VSnS2Se2 in P3m1, +1.5% biaxial strain in the (0001) plane
functional: PBE+D3(BJ)
volume per atom: 21.6 Å³ per atom

GeSc2Te4 in R-3m
functional: rVV10
calculated E_g^dir: 1.048 eV

rutile-type silicon(IV) oxide
functional: PBE+D3(BJ)
remark: doubtful: it includes the strain energy of another functional's geometry
relative energy vs. the C2221 polymorph: -104.6 meV atom⁻¹

CuIn4 in I4/mmm
functional: SevenNet-l3i5 (machine-learned potential)
heat of formation: 0.04 eV atom⁻¹

HfPbGeSiO8 in P-1
functional: LDA
volume per atom: 10.6 Å³ per atom

ordered Nb0.5Ta0.5Si in Pmm2, -1% [001] uniaxial strain
functional: PBEsol
longest Ta bond length in the first coordination shell: 3.248 Å
average Poisson strain: 0.265 %

rhombohedral KNbO3 in R3m
functional: PBEsol
calculated band gap: 2.39 eV

TiW6 in Fmmm
functional: EAM (force field)
arithmetic mean of the Voigt and Reuss shear moduli: 128.3 GPa
E_VRH: 330.7 GPa
VRH Poisson's ratio: 0.288
polycrystalline longitudinal sound velocity: 5.043 km/s
S-wave velocity of the polycrystalline material: 2.750 km/s
θ_D from elastic constants: 361.7 K

ordered In0.5Al0.5N in R-3m, constrained to the ScAlN2 lattice
functional: PBE
mean nearest-neighbour distance: 2.110 Å
mean distance between the indium site and the 6 closest atoms: 2.257 Å

ordered LiCl0.5I0.5 in Amm2, constrained to the In2ClI lattice
functional: rev-vdW-DF2
calculated band gap: 3.19 eV

LiSbSe2 in I41/amd, +1.5% biaxial strain in the (100) plane
functional: PET-OMat-S+D3(BJ) (machine-learned potential)
volume per atom: 22.5 Å³ per atom

Pb2BrI3 in P3m1
functional: PBE+D3(BJ)
heat of formation: -0.98 eV atom⁻¹

In2GaSc3N6 in Cm, on the lattice of In2GaAl3N6
functional: AM05
calculated E_g^dir: 2.204 eV

cubic strontium titanium trioxide, +2% [110] uniaxial strain
functional: HSE06
calculated E_g^dir: 3.586 eV
experimental value: unstrained SrTiO3 (cubic perovskite, Pm-3m): smallest direct gap = 3.77 eV (single crystal, 300 K, spectroscopic ellipsometry)

CSi3 in R3m
functional: GFN1-xTB (tight binding)
remark: doubtful: it relaxed to a cell whose proportions differ from the given one's by over 8%; without LO-TO splitting
top zone-centre optical mode: 636 1/cm

moly disulfide, 2D form, uniaxial ε = +1% along the shortest lattice translation
functional: LDA
conduction band minimum below the vacuum level: 4.64 eV